Computed values

DFT-PBE run on TlCl in F4̄3m finished: Hill shear modulus = 0.54 GPa, Young's modulus E in the Hill approximation = 1.60 GPa, ΔE relative to the B1 phase = 66.32 meV per atom, Poisson's ratio (Hill) = 0.479, aggregate compressional wave velocity VP = 1.780 km s⁻¹; vs experiment: TlCl (CsCl type, Pm-3m): Poisson's ratio 0.33 (300 K, Hill average from single-crystal constants, ultrasonic pulse); TlCl (Pm-3m): shear modulus 9.3 GPa, Young's modulus 25 GPa, longitudinal speed of sound 2.26 km/s (298 K)
DFT-PBE run on ordered Mg₀.₅Cd₀.₅F₂ in Cmmm, (010)-plane biaxial strain: +3% finished: volume = 14.3 Å³ per atom
DFT (r2SCAN) run on TiGa₃O₆ in R3 (remark: doubtful: it includes the strain energy of another functional's geometry) finished: formation energy from the elements = -2.29 eV per atom
rVV10 run on ordered Sn₀.₅Ge₀.₅Se in Pmc2₁ finished: volume = 26.9 Å³ per atom
DFT-PBEsol run on SnGeSTe in R3m, (0001) in-plane biaxial strain of -3.6%, no out-of-plane cell relaxation (remark: doubtful) finished: strain energy = 27.88 meV per atom
DFT (r2SCAN) run on ScIn₂AlN₄ in P4̄2m finished: volume = 13.8 Å³ per atom
MS2 run on GaAlB₂N₄ in P1, ordered, space group P1, 58% unlike pairs (remark: doubtful: it includes the strain energy of another functional's geometry) finished: formation energy from the elements = -0.81 eV per atom
MACE-MPA-0 (machine-learned potential) run on BaSrHf₂O₆ in Cmmm, uniaxial strain ε = +0.75% along [100] finished: volume = 14.6 Å³ per atom
DFT-PBE run on cubic SrTiO3 in Pm-3m finished: volume = 12.3 Å³ per atom; vs experiment: volume 11.91 Å³/atom (diffraction)
DFT-PBEsol run on HfLu in P-6m2 finished: volume = 23.9 Å³ per atom
PET-OMat-S (machine-learned potential) run on WO₃ in P1 (remark: doubtful) finished: volume = 16.5 Å³ per atom; vs experiment: WO3 (P21/c): volume 13.22 Å³/atom (diffraction)
SevenNet-l3i5 (machine-learned potential) run on HfZr₂TiO₈ in Cmmm finished: volume = 12.5 Å³ per atom
PBE+D3(BJ) run on Mo₃ReS₈ in P6̄m2 finished: electronic density of states near the Fermi level (within about 0.4 eV) = 0.258 states/eV per atom
PET-OMat-S (machine-learned potential) run on ZrO2 in P42/nmc (remark: without LO-TO splitting) finished: top zone-centre optical mode = 621 cm⁻¹; vs experiment: highest zone-centre phonon 648 cm⁻¹ (tetragonal, powder, Raman spectroscopy)
MACE-MPA-0 (machine-learned potential) run on CdHgCa2S4 in P3m1 (remark: without LO-TO splitting) finished: top zone-centre optical mode = 298 cm⁻¹
PET-OMat-S (machine-learned potential) run on La₂NiVO₆ in P4/mmm finished: Hill shear modulus = 44.48 GPa, Young's modulus E in the Hill approximation = 122.4 GPa, C11 = 297.1 GPa, C12 = 68.51 GPa, C13 = 118.5 GPa, C33 = 282.4 GPa
DFT-PBE run on La₂Ru₃Fe₃Si₄ in P2/m, uniaxial strain ε = -1.5% along [010] (remark: doubtful) finished: strain energy = 1.346 meV per atom
r2SCAN+rVV10 run on Sn₂AsBr in Amm2, P = 0.5 GPa finished: calculated electronic band gap = 0.00 eV
DFT-PBEsol run on ZrMo₅N₆ in C2/m finished: electronic density of states near the Fermi level (within about 0.4 eV) = 0.396 states/eV per atom
SevenNet-l3i5 (machine-learned potential) run on BaPbZr₂O₆ in Cm, (100)-plane biaxial strain: -2.25% finished: strain energy = 12.67 meV per atom, ⟨σ∥⟩ (tension positive) = -6.077 GPa
DFT-PBE run on KNbSe₂ in P6₃/mmc, (0001) in-plane biaxial strain of -3%, no out-of-plane cell relaxation finished: strain energy = 20.75 meV per atom, ⟨σ∥⟩ (tension positive) = -4.901 GPa
PBE0 run on Ni3SeO6 in R3 finished: net magnetization = 0.20 μ_B/atom
DFT (LDA) run on CdSnO₂ in P4mm finished: volume = 16.1 Å³ per atom
PBE+U run on Cs2SrV4O12 in P4/mmm finished: net magnetization = 0.00 μ_B/atom